{"compound": "YAgSe₂", "space_group": "#12", "system": "under biaxial strain of +3% in the (100) plane", "method": "PBEsol", "computed E_gap [eV]": 1.67}
{"compound": "Hf₃Br₂Cl₄", "space_group": "#156", "method": "r²SCAN0", "computed E_gap [eV]": 2.03}
{"compound": "BaCdGeS4", "space_group": "P21/m", "observed": "BaCdGeS4 (orthorhombic, Fdd2): band gap = 2.58 eV", "method": "HSE06", "computed E_gap [eV]": 3.00}
{"compound": "Ba₂La₂ZnW₂O₁₂", "space_group": "#148", "observed": "band gap = 3.75 eV (powder, diffuse reflectance)", "method": "HSE03", "computed E_gap [eV]": 4.53}
{"compound": "MgCd₂Zn₄Te₇", "space_group": "#160", "system": "P = 4 GPa", "method": "r²SCAN", "computed E_gap [eV]": 1.58}
{"compound": "Sr₂Ir₄InGe₃", "space_group": "#115", "method": "HSEsol", "computed E_gap [eV]": 0.00}
{"compound": "NaUO4", "space_group": "R-3m", "system": "+3.6% biaxial strain in the (0001) plane, other dimensions held", "method": "r²SCAN", "computed E_gap [eV]": 0.00}
{"compound": "beta-cristobalite-type GeO₂", "space_group": "#122", "observed": "GeO2 (rutile, P42/mnm): band gap = 4.6 eV (single crystal, spectroscopic ellipsometry)", "method": "rev-vdW-DF2", "computed E_gap [eV]": 3.49}
{"compound": "Mn2HfZr2S8", "space_group": "C2/m", "method": "LDA (VWN)", "computed E_gap [eV]": 0.00}
{"compound": "C₉H₁₁ClN₂O", "space_group": "#2", "method": "HSE06+D3", "computed E_gap [eV]": 3.86}
{"compound": "CGa₄F₆O", "space_group": "#160", "system": "P = 1 GPa", "method": "HSE06+D3", "computed E_gap [eV]": 4.23}
{"compound": "RbMgCuTe₂", "space_group": "#119", "system": "+3% strain applied along the [110] axis", "method": "OFR2", "computed E_gap [eV]": 1.90}